DFT results

We ran PW91 on hexagonal diamond Si (space group P63/mmc) and found that its cell volume per atom is 20.4 Å3/atom. Experiment gives Si (Fd-3m) a volume of 20.02 Å³/atom (298 K, diffraction).
We ran MACE-MPA-0 (machine-learned potential) on ordered Ta0.5Nb0.5As0.5P0.5 (space group Imm2) and found that its cell volume per atom is 16.5 Å3/atom.
We ran DFT (PBE) on ordered AlP0.5As0.25Sb0.25 (space group Pmm2) (pressurized to 1.5 GPa) and found that its cell volume per atom is 23.1 Å3/atom.
When CoSn2P2O10 (space group P21/c) is calculated with PBE+U, the cell volume per atom is 12.7 Å3/atom.